First-principles data

formula; functional; result; experimental value
filled skutterudite CeFe4P12; MS2; lattice parameter a 7.746 Å; a = 7.792 Å (filled skutterudite, X-ray diffraction)
haydeeite (Cu3Mg(OH)6Cl2); MS2; "lattice parameter a 6.231 Å; c-axis lattice parameter 5.796 Å"; a = 6.273, c = 5.747 Å (293 K, diffraction)